CuGaSiO₄ (No. 24) / sX-LDA / calculated widest gap near the Fermi level 2.780 eV / calculated gap between filled and empty levels 2.780 eV
rhombohedral double perovskite Ba₂BiTaO₆, C at the O position (C_O), sublattice concentration 1/18 / r2SCAN / calculated widest gap near the Fermi level 0.792 eV / calculated gap between filled and empty levels 0.792 eV; vs experimental value: Ba2BiTaO6 (R-3): band gap 3.2 eV (film, 40 nm, optical absorption)
Ca₂MnI₆, Co at the Mn position (Co_Mn) in a sheet, sublattice concentration 1/4 / HSE06 / calculated widest gap near the Fermi level 3.214 eV / calculated gap between filled and empty levels 3.214 eV / net spin moment of the cell 18 μB / largest spin moment on one atom 4.725 μB
In₃Ga₃PAs₅ (No. 8), Al at the Ga position (Al_Ga) (site 2 of 3), sublattice concentration 1/9 / r2SCAN / calculated widest gap near the Fermi level 0.541 eV / calculated gap between filled and empty levels 0.541 eV
AcBr₂I (No. 63) / HSE06+D3(BJ) / calculated widest gap near the Fermi level 3.809 eV / calculated gap between filled and empty levels 3.809 eV
AlGe₉Si₂ (No. 2), large pair separation / HSE06 / calculated widest gap near the Fermi level 0.457 eV / calculated gap between filled and empty levels 0.000 eV
BaWO₄ (No. 15), Se at the W position (Se_W), sublattice concentration 1/4 / PBEsol / calculated widest gap near the Fermi level 4.420 eV / calculated gap between filled and empty levels 4.420 eV
Sc₃InN₄ (No. 65), neutral missing N atom (v_N) (site 1 of 4), 32-atom host supercell / PBEsol / calculated widest gap near the Fermi level 0.363 eV / calculated gap between filled and empty levels 0.000 eV
InGa5AlAs7 (Cm), Se substituting for As (site 7 of 7), 1 in 21 / HSE06 / calculated widest gap near the Fermi level 1.082 eV / calculated gap between filled and empty levels 0.000 eV
SnI2 (C2/m), S substituting for I (site 2 of 3), 1 in 18 / HSE06 (remark: doubtful: the moment doesn't fit the electron count, so bands are partly filled on this k-mesh) / calculated widest gap near the Fermi level 1.829 eV / calculated gap between filled and empty levels 0.000 eV / net spin moment of the cell 0.750 μB / largest spin moment on one atom 0.125 μB; vs experimental value: undoped SnI2 (C2/m): band gap 2.4 eV
phenacite-type Ge₃N₄, Ag at the Ge position (Ag_Ge), Ag doping level: 5.56% / DD-RSH-CAM (remark: doubtful) / calculated widest gap near the Fermi level 1.722 eV
stannite-type Cu₂HgGeS₄, Te at the S position (Te_S), sublattice concentration 1/16 / HSE06 / calculated widest gap near the Fermi level 0.982 eV / calculated gap between filled and empty levels 0.982 eV; vs experimental value: undoped Cu2HgGeS4 (high-temperature orthorhombic, Pmn21): band gap 1.6 eV
Ge₂As₂Te₅ (No. 164), Pt at the Te position (Pt_Te) (next to 3 As), Pt doping level: 5% / r2SCAN+rVV10 / calculated widest gap near the Fermi level 0.248 eV / calculated gap between filled and empty levels 0.248 eV
β-Li₃TaO₄ (No. 15) / GW (G0W0@r2SCAN) / calculated widest gap near the Fermi level 6.977 eV / calculated gap between filled and empty levels 6.977 eV; vs experimental value: smallest direct gap 4.85 eV (diffuse reflectance)
Zr₃SSe₅ (No. 156), neutral O interstitial (Oᵢ), 36-atom host supercell / r2SCAN+rVV10 / calculated widest gap near the Fermi level 0.286 eV / calculated gap between filled and empty levels 0.286 eV
MgZrN₂ (No. 62) / LDA+U / calculated widest gap near the Fermi level 1.309 eV / calculated gap between filled and empty levels 1.309 eV
LaY2Sc3O9 (P1), Hf substituting for Y (site 1 of 2), 1 in 4 / HSE06 / calculated widest gap near the Fermi level 4.414 eV / calculated gap between filled and empty levels 0.000 eV
AgIn₃P₂Se₂ (No. 115) / HSE06 / calculated widest gap near the Fermi level 0.921 eV / calculated gap between filled and empty levels 0.921 eV
SrPdBi₂O₆ (No. 146) / DSH / calculated widest gap near the Fermi level 2.725 eV / calculated gap between filled and empty levels 2.725 eV
Cs₂TlRhCl₆ (No. 225), Se at the Cl position (Se_Cl), sublattice concentration 1/24 / HSE06 (remark: doubtful) / calculated widest gap near the Fermi level 1.380 eV / calculated gap between filled and empty levels 1.380 eV
Ba₄N₂HBr (No. 166), neutral missing Ba atom (v_Ba) (6-fold site), 32-atom host supercell / HSE06 / calculated widest gap near the Fermi level 0.911 eV / calculated gap between filled and empty levels 0.427 eV / net spin moment of the cell 2 μB / largest spin moment on one atom 0.655 μB
SrSnF₆ (No. 149) / LDA / calculated widest gap near the Fermi level 5.495 eV / calculated gap between filled and empty levels 5.495 eV
LiRaFeF₆ (No. 149), neutral Cu interstitial (Cuᵢ), 27-atom host supercell / DSH (remark: doubtful) / calculated widest gap near the Fermi level 4.850 eV
NbS3-I (P-1), Mn substituting for Nb (site 2 of 2), 1 in 8 / HSE12 / calculated widest gap near the Fermi level 0.730 eV / calculated gap between filled and empty levels 0.730 eV / net spin moment of the cell 4 μB / largest spin moment on one atom 4.110 μB; vs experimental value: undoped NbS3 (P-1): band gap 1.0 eV (photoconduction edge)